Benchmark for SrGeO3 (Pm-3m)

### Band gap
| source | value | notes |
|---|---|---|
| AM05 | 0.24 eV | calculated |
| r2SCAN+D3 | 1.07 eV | calculated |
| HSE06+D3 | 2.44 eV | calculated |
| DFT (r2SCAN) | 0.95 eV | calculated |
| PBE0 | 2.80 eV | calculated |
| DFT (PBEsol) | 0.23 eV | calculated |
| evGW0 | 2.83 eV | calculated |
| hybrid DFT (HSE06) | 2.01 eV | calculated |
| DFT (PBE) | 0.00 eV | calculated |
| TASK | 1.76 eV | calculated |
| GAM | 0.00 eV | calculated |
| optB86b-vdW | 0.09 eV | calculated |
| G0W0 with spin-orbit coupling | 2.52 eV | calculated |
| RPBE | 0.00 eV | calculated |
| experiment | 2.7 eV | cubic perovskite |

### Bulk modulus
| source | value | notes |
|---|---|---|
| SCAN | 189 GPa | calculated |
| PBE0 | 196 GPa | calculated |
| r2SCAN+rVV10 | 199 GPa | calculated |
| hybrid DFT (HSE06) | 194 GPa | calculated |
| r2SCAN+D3 | 198 GPa | calculated |
| BLYP | 141 GPa | calculated |
| DFT (PBE) | 159 GPa | calculated |
| DFT (r2SCAN) | 193 GPa | calculated |
| rev-vdW-DF2 | 171 GPa | calculated |
| DFT (PBEsol) | 180 GPa | calculated |
| DFT-LDA | 199 GPa | calculated |
| r2SCAN, Reuss's bound at 300 K | 180 GPa | calculated |
| rVV10 | 153 GPa | calculated |
| AM05 | 175 GPa | calculated |
| experiment | 203 GPa | powder, synchrotron X-ray diffraction at 22-55 GPa |

### Direct gap
| source | value | notes |
|---|---|---|
| B3LYP | 2.54 eV | calculated |
| G0W0@r2SCAN | 3.32 eV | calculated |
| DFT (PBEsol) | 1.00 eV | calculated |
| hybrid DFT (HSE06) | 2.73 eV | calculated |
| DFT (r2SCAN) | 1.71 eV | calculated |
| revTPSS | 1.08 eV | calculated |
| HSEsol | 3.10 eV | calculated |
| r2SCAN+rVV10 | 1.81 eV | calculated |
| PBE0 | 3.51 eV | calculated |
| AM05 | 1.02 eV | calculated |
| DFT-LDA | 1.33 eV | calculated |
| vdW-DF-cx | 0.99 eV | calculated |
| evGW0 from r2SCAN | 3.57 eV | calculated |
| GW (G0W0@r2SCAN) | 3.31 eV | calculated |
| experiment | 3.5 eV | smallest direct gap, cubic perovskite |